Within DFT-r2SCAN, Sc2CdN [Pmmn] is found to have a formation energy of -1.19 eV/atom. Co$_{5}$CuS$_{8}$ [F-43m, #216] was studied in revTPSS (remark: the magnetic order is undecided), where its net magnetic moment μ equals 0.14 μB/atom. The (120) surface of GaAlN2 [Pna21] was studied in r²SCAN+rVV10, where its surface energy equals 2.34 J m⁻². Within Meep, on PBEsol, TiScN$_{2}$ [R-3m, #166] (gap: HSE06) is found to have a reticle-induced offset in best focus between two pitches of 5.5 nm and a dense L/S contrast of the mask of 97.6 %. V$_{3}$GaO$_{9}$ [C2/c, #15] was studied in r²SCAN+U, where its net magnetic moment μ equals 0.00 μB/atom. Within r²SCANh, AlZnAsS [R3m, #160] is found to have a static dielectric constant of 9.5. Within r²SCAN+rVV10, Bi$_{3}$AsTe$_{2}$ [C2/c, #15] is found to have a theoretical E$_{g}$ of 0.00 eV. Ti$_{6}$ON$_{5}$ [C2/m, #12] was studied in r²SCAN+DMFT at 600 K with no U on the anions, where its DMFT optical spectral weight below 0.5 eV relative to band theory equals 93 %, its visible light transmittance of a 10 nm film (DMFT) equals 55.1 %, its DMFT solar absorptance of a flat metal surface equals 27 %, its absorption coefficient at a wavelength of 633 nm from dynamical mean-field theory equals 67.6 per μm, its reflectivity at 633 nm (DMFT) equals 77 % and its band gap in the paramagnetic state (DMFT optics) equals 0.0 eV. CrP2O7 [P21] (start: HSE06) was studied in DFT (HSE06), where its E$_{g}$ (HSE06 starting point for G₀W₀) equals 2.09 eV. VMnSbO$_{6}$ [Pbcn, #60] was studied in Slack's formula on r²SCAN+U's elastic constants, where its Slack-model lattice thermal conductivity κ$_{L}$ at 300 K equals 4.0 W/(m·K). Within r²SCAN+rVV10, SnHgAg$_{2}$Te$_{2}$S$_{2}$ [C2, #5] is found to have a density of 6.29 g/cm^3, a formation energy ΔE$_{cp}$ relative to the most competing phases of 60 meV atom⁻¹ and a cohesive energy of the solid of 2.92 eV/atom. Within vdW-DF-cx, I-copper tungsten sulfide is found to have a density of 5.02 g/cm^3 and a formation energy ΔE$_{cp}$ relative to the most competing phases of 78 meV atom⁻¹. Within r²SCAN+rVV10, the (010) surface of Ag2SiS3 [Cc] is found to have a surface energy of 0.62 J m⁻². Sc$_{3}$Se$_{4}$ [R-3m, #166] was studied in DFT-r2SCAN, where its density equals 4.52 g/cm^3, its formation energy ΔE$_{cp}$ relative to the most competing phases equals 99 meV atom⁻¹, its cohesive energy of the solid equals 5.04 eV/atom and its density of states at the Fermi energy equals 0.31 per eV per atom. palmierite-type Nb$_{2}$Ba$_{3}$O$_{8}$ was studied in DFT-HSE06, where its theoretical E$_{g}$ equals 6.14 eV. an Au$_{11}$Sr$_{3}$(0 1 1) slab [Immm, #71] was studied in DFT-r2SCAN, where its electron work function equals 4.25 eV. CrB-type GaSc was studied in DFT-r2SCAN, where its formation energy equals -0.68 eV/atom. Within DFT-r2SCAN, bismuth tungstate [Aea2, #41] (remark: without LO-TO splitting) is found to have a highest phonon wavenumber at q = 0 (without LO–TO splitting) of 989 1/cm. Experimentally, Bi2WO6 (orthorhombic Aurivillius, Pca21) has a highest zone-centre phonon of 816 cm⁻¹ (powder, 300 K, Raman). Within DFT-r2SCAN, CdBeO2 [I-42d] is found to have an incompressibility of 154 GPa. BeCd$_{3}$Te$_{4}$ [I-42m, #121] (temperature: 300) was studied in DFT-r2SCAN, where its lattice thermal conductivity along the c axis at 300 K (BTE, r2SCAN) equals 3.81 W/(m·K). BaCd [Pm-3m] was studied in r²SCAN+rVV10, where its ω$_{p}$ (E ∥ a) equals 4.70 eV, its b-axis plasma frequency equals 4.70 eV, its plasma frequency ω$_{p}$ along c equals 4.70 eV and its ω$_{p}$ (maximum over directions) equals 4.70 eV. HgAg$_{2}$GeSe$_{4}$ [I-42m, #121] was studied in DFT-r2SCAN, where its e-ph coupling parameter for 0.1 doped holes per atom using the r²SCAN functional equals 0.43, its ω$_{log}$ (r2SCAN, 0.1 holes/atom) equals 5.8 meV, its anisotropic T$_{c}$ at a doping of 0.1 holes per atom (r2SCAN) equals 0.3 K and its superconducting T$_{c}$ at 0.1 holes/atom (r2SCAN) equals 0.3 K. ZrY$_{2}$N$_{2}$ [Immm, #71] was studied in DFT-r2SCAN, where its theoretical E$_{g}$ equals 0.00 eV. SrGeO3 [Pm-3m] was studied in DFT-r2SCAN, where its theoretical E$_{g}$ (direct) equals 1.71 eV. Experimentally, SrGeO3 (Pm-3m) has a smallest direct gap of 3.5 eV (cubic perovskite).